Calculated properties

Ti3NbSi8 in Cm, No. 8
functional: SCAN
average DOS within approximately ±0.4 eV of the Fermi level: 0.318 states/eV per atom

α-ZrNI in Pmmn, sheet, 1 layer
functional: PBE0@PBE
VBM depth below vacuum: 6.85 eV

TiSnSiO6 in P1, No. 1
functional: DFT (PBEsol)
cell volume per atom: 14.7 Å^3/atom

PtCoO2 in R-3m, (11-20) surface, 7.0 Å film
functional: DFT (PBEsol)
γ_surf: 1.75 J m⁻²

Bi3Se4 in R-3m
functional: PBE+D4
average DOS within approximately ±0.2 eV of the Fermi level: 0.396 states/eV per atom

LiMgN (001) in Pnma, No. 62, 12.5 Å thick
functional: DFT (PBE)
E_vac − E_CBM: 2.37 eV

GeBi2Sb2Te7 in P3m1, No. 156, arsenic atom occupying a tellurium lattice site (As_Te) (site 2 of 7), on 1 of 21 sublattice sites
functional: MACE-MPA-0 (machine-learned potential)
remark: doubtful: it includes the strain energy of another functional's geometry
substitution energy E_sub: 0.59 eV

Sc3In2N5 in C2/m
functional: DFT (PBEsol)
lattice parameter along the a axis: 10.58 Å
unit-cell parameter b: 3.232 Å
unit-cell parameter c: 7.884 Å

4H-SiC in P63mc, (10-10) surface, 5.3 Å film, hydrogen-capped
functional: HSE06@PBE
computed band gap Eg: 4.21 eV
experiment: bulk SiC (4H, P63mc): band gap 3.2 eV (indirect)

1T-HfSe2 in P-3m1, No. 164, 2D slab, 2 layers thick
functional: WC
computed minimum direct band gap: 1.405 eV
experiment: bulk HfSe2 (1T, P-3m1): smallest direct gap 2.02 eV (reflectivity)

ordered Si0.5Ge0.5O2 (100) in P-421m, No. 113, 4.4 Å thick
functional: r2SCAN meta-GGA
E_vac − E_CBM: 3.94 eV

CsLuS2 (11-20) in P63/mmc, No. 194, 7.9 Å thick
functional: PBEsol+D3
E_vac − E_CBM: 1.51 eV

YMnAl, (100) surface slab, ≈10-Å-thick layer with the outermost Al substituted by Pb, indices in the ordered crystal's lattice basis
functional: DFT (PBE)
work function φ: 3.64 eV

ordered Hf0.25Ti0.75 in P4/mmm, No. 123, tantalum atom occupying a hafnium lattice site (Ta_Hf), on 1 of 8 sublattice sites
functional: PET-OMat-S (machine-learned potential)
substitution energy E_sub: 0.10 eV

CuAl2-type AgIn2
functional: PET-MAD-S 1.6 (machine-learned potential)
cell volume per atom: 22.5 Å^3/atom
experiment: volume 22.17 Å³/atom (diffraction)

Ba3CaZr4O12 in P-42m, No. 111
functional: rigid-ion Morse (force field)
Γ-point frequency of the computational cell's topmost phonon branch: 951.2 1/cm